## cubic ZrBaO3
PBE0+D3(BJ) results
calculated band gap: 5.40 eV
experiment: optical gap 4.76 eV (assuming an indirect gap, at an unstated temperature, from a Tauc plot of transmission, on a single crystal)

## stishovite (SiO2) (P42/mnm), (110) surface, 9.0 Å film
DFT-PBE results
mean distance to the nearest neighbour: 1.754 Å
distance between the film's outermost nuclei: 8.351 Å
shortest distance between two atoms: 1.692 Å

## SnMg2Br6 (C2/m, monoclinic)
r2SCAN+D3(BJ) results
hole mass (harmonic mean over directions): 0.975 m_e

## ordered Sn0.25Ge0.75 (P63mc, hexagonal), P_Ge (next to 3 Ge and 1 Sn), 1/24 substitution
PBE+D3(BJ) results
calculated gap between filled and empty levels: 0.000 eV

## ordered Cd0.5Zn0.5O, slab cut parallel to the (11-20) plane, ca. 8 Å thick, in the ordered crystal's own setting, outermost Cd sites occupied by Mg
DFT-PBE results
electron affinity: 4.39 eV

## ordered SnS0.6Se1.4 (Cm, monoclinic), 2D slab, 2 layers thick
PBE+D3(BJ) results
mean distance to the nearest neighbour: 2.658 Å
height between the outermost atoms: 9.370 Å
mean spacing of the layers: 5.992 Å

## NbW2 (Fmmm), (100) surface, 4.8 Å film
DFT-PBE results
mean distance to the nearest neighbour: 2.571 Å
distance between the film's outermost nuclei: 3.081 Å
shortest distance between two atoms: 2.525 Å

## ordered CsCl0.5Br0.5 (P4/mmm, tetragonal), S_Br, 1-in-8 doping, with +1.2% equibiaxial strain parallel to (001)
DFT-PBEsol results
substitution energy: 3.24 eV

## Ti (Fm-3m), (110) surface, 22.9 Å film
DFT (LDA) results
remark: doubtful: it includes the strain energy of another functional's geometry
surface energy: 2.17 J/m²
experiment: Ti (P63/mmc): mean surface energy 1.7 J/m²

## vacancy-ordered double perovskite SnCs2Cl6 (Fm-3m, cubic), neutral Sn_i, cell size N_atoms = 36
DFT-PBE results
largest shift of a host atom: 0.189 Å

## Ga2Al2SiO8 (C2/m, monoclinic), Ge_Ga, 1/4 substitution
DFT (r2SCAN) results
remark: doubtful: it includes the strain energy of another functional's geometry
substitution energy: 3.39 eV

## Mo2NbS3Se3 (Cm, monoclinic), 2D slab, 1 ML
PBE+D3(BJ) results
density of states within about 0.2 eV of the Fermi level: 0.463 states/eV per atom

## BaNa2S2 (P-3m1), (11-20) surface, 6.8 Å film
HSE06@PBE results
calculated band gap: 2.94 eV

## ordered CuIn0.25Ga0.75O2 (P2/m, monoclinic)
DFT-PBEsol results
calculated widest gap near the Fermi level: 0.695 eV
calculated gap between filled and empty levels: 0.695 eV

## Si2CGe (R3m), neutral Si-on-C antisite, 28-atom cell, from the pure elements
PET-OMAD-S (machine-learned potential) results
formation energy: -0.50 eV

## beta1-ZnNi (110), 5.8 Å slab
DFT (LDA) results
remark: doubtful
density of states within about 0.2 eV of the Fermi level: 0.390 states/eV per atom

## ordered In0.5Ga0.5S (100) (Pmn21, orthorhombic), 3.8 Å slab
rev-vdW-DF2 results
ionization energy: 5.63 eV

## 3C-SiC (F-43m, cubic)
SCAN results
calculated band gap: 1.72 eV
experiment: band gap 2.36 eV (3C, 300 K)

## Zn3Si2GeN6 (P31m), Ga substituting for Si, 1 in 6
DFT (r2SCAN) results
substitution energy: 1.17 eV

## KSbSe2 (P2/c), (001) surface, 6.3 Å film
DFT (LDA) results
remark: doubtful: it includes the strain energy of another functional's geometry
surface energy: 0.20 J/m²

## IrMoO5 (Amm2), (010) surface, 3.9 Å film
DFT-PBE results
surface energy: 0.42 J/m²

## Ni3Co3Fe2 (P4mm, tetragonal), Pt_Co (next to 4 Co, 4 Fe and 4 Ni), dopant: Pt, 16.7%
DFT-PBE results
density of states within about 0.4 eV of the Fermi level: 0.833 states/eV per atom
spin polarisation near the Fermi level: -48.11 %
net spin moment of the cell: 22.73 μB
largest spin moment on one atom: 2.777 μB

## WNbSe2Te2 (P3m1, trigonal), Sb_Te (next to 3 Nb), 1/8 substitution
optB88-vdW results
remark: doubtful: it includes the strain energy of another functional's geometry
substitution energy: 0.91 eV

## W3MoS8 (P-6m2)
PBE0@PBE results
calculated widest gap near the Fermi level: 2.028 eV
calculated gap between filled and empty levels: 2.028 eV
experiment: Mo0.25W0.75S2 (alloy, P63/mmc): optical gap 1.9 eV (1 layer, reflectance contrast at room temperature)